Calculated properties

Formula  Space group  lab value  Functional  Result
monoclinic Na₂Zn₃F₈  C2/m, no. 12  -  HSE  theoretical direct band gap 6.89 eV; theoretical band gap including spin-orbit coupling 6.73 eV
trigonal CaZn₂F₆  P-31m, no. 162  -  GW (G0W0@r2SCAN)  theoretical direct band gap 9.64 eV; quasiparticle residue at the top of the valence band 0.81; quasiparticle residue at the bottom of the conduction band 0.88; theoretical band gap including spin-orbit coupling 9.29 eV; theoretical minimum vertical band gap in the presence of SOC 9.63 eV
monoclinic Li₆NIBr₂  C2/m, no. 12  -  HSE  theoretical direct band gap 3.60 eV; theoretical band gap including spin-orbit coupling 3.53 eV; theoretical minimum vertical band gap in the presence of SOC 3.59 eV
orthorhombic Na₂CoF₄  Pbam, no. 55  -  HSE  theoretical direct band gap 5.08 eV
CsGa(SeO4)2  C2/m  -  HSE  theoretical direct band gap 5.17 eV; theoretical band gap including spin-orbit coupling 5.08 eV
wolframite-type zinc molybdate  -  band gap 3.22 eV (wolframite), optical gap 3.17 eV (at an unstated temperature, by optical absorption, on a powder of microcrystals)  GW (G0W0@r2SCAN)  theoretical direct band gap 3.65 eV; quasiparticle residue at the top of the valence band 0.74; quasiparticle residue at the bottom of the conduction band 0.77; theoretical band gap including spin-orbit coupling 3.65 eV; theoretical minimum vertical band gap in the presence of SOC 3.65 eV
monoclinic USn₂Cl₈  C2/m, no. 12  -  HSE  theoretical direct band gap 2.93 eV
BaMn2PN  Cmcm  -  r²SCAN  theoretical direct band gap 0.35 eV